Computed values

cubic SiB₆ | BLYP | length of lattice vector a 4.165 Å [experiment: a = 4.13 Å (diffraction)]
zinc-blende BP (space group F-43m) | LAK (remark: without LO-TO splitting) | highest optical phonon frequency at Γ 827 1/cm [experiment: highest zone-centre phonon = 794 cm⁻¹ (zinc blende, 300 K, Raman scattering)]